Calculated properties

HfP$_2$S$_6$ (Fdd2), +0.5% (001) biaxial strain by r2SCAN meta-GGA → hole effective mass (harmonic mean over directions) 1.648 mₑ, strain energy per atom 0.018 meV atom⁻¹, average in-plane stress (σ$_{xx}$ + σ$_{yy}$)/2 (tensile > 0) 0.100 GPa
Ni2InSb (Immm), at 2 GPa by RPBE → cell volume per atom 16.4 Å3/atom
rutile SnO2 (P42/mnm), -0.8% biaxial strain in the (001) plane by HSE06@PBE → computed band gap E$_g$ 2.94 eV; vs measured: SnO2 (P42/mnm): band gap 3.5 eV (n-type electrode)
ZrSiC2 (P3m1) by DFT (PBE) → cell volume per atom 13.5 Å3/atom
Li4AlTaO6 (Amm2), -1.5% biaxial strain in the (100) plane by PET-MAD-S 1.6 (machine-learned potential) → strain energy per atom 2.126 meV atom⁻¹, average in-plane stress (σ$_{xx}$ + σ$_{yy}$)/2 (tensile > 0) -2.224 GPa
Ni$_2$CoSi$_6$ (I4/mmm) by DFT (PBE) → cell parameter a 3.819 Å, cell parameter along the c axis 16.19 Å, ρ$_{calc}$ 4.848 g/cm^3, average distance from each atom to its closest neighbor 2.325 Å, shortest Co–neighbor distance in the first coordination shell 2.321 Å, longest Co bond length in the first coordination shell 2.321 Å
TiLi$_4$CO$_6$ (C2) by r2SCAN+rVV10 → hole effective mass (harmonic mean over directions) 1.923 mₑ
SnGe$_4$Si$_7$ (Cm), ε_[010] = +2.25%, uniaxial by HSE06@PBE → computed minimum direct energy gap 0.945 eV
σ-Ni$_2$P$_2$O$_7$, +1% (001) biaxial strain by DFT (PBEsol) (remark: not the ground state) → highest spin magnetic moment among all atomic sites 1.621 Bohr magnetons, strain energy per atom 1.086 meV atom⁻¹, average in-plane stress (σ$_{xx}$ + σ$_{yy}$)/2 (tensile > 0) 1.980 GPa
W2SeTe3 (P-3m1), P-3m1 order with 20% unlike pairs by PBE+D3(BJ) → average electron effective mass 0.52 mₑ
Cs2AgSbCl6 double perovskite (Fm-3m), -1% biaxial strain in the (110) plane by DFT (PBEsol) → cell volume per atom 29.2 Å3/atom; vs measured: unstrained Cs2AgSbCl6 (Fm-3m): volume 30.32 Å³/atom (213 K, diffraction)
InGaAlP3 (P3m1) by GW (G0W0 from LDA) → computed minimum direct energy gap 1.624 eV
CoMo$_2$MnGe$_2$ (P3m1) by SevenNet-l3i5 (machine-learned potential) → elastic stiffness constant C$_{44}$ 28.19 GPa
BeCdSeTe (P3m1) by MACE-MPA-0 (machine-learned potential) → cell volume per atom 26.2 Å3/atom
CsCl-type LiAg (Pm-3m), -2% uniaxial strain along [110] by PET-OMat-S (machine-learned potential) (remark: without LO-TO splitting) → highest-frequency Γ mode without LO–TO splitting 313 cm^-1
ZrMoS4 (P-6m2) by GFN1-xTB (tight binding) (remark: doubtful: it relaxed to a cell whose proportions differ from the given one's by over 8%; without LO-TO splitting) → highest-frequency Γ mode without LO–TO splitting 366 cm^-1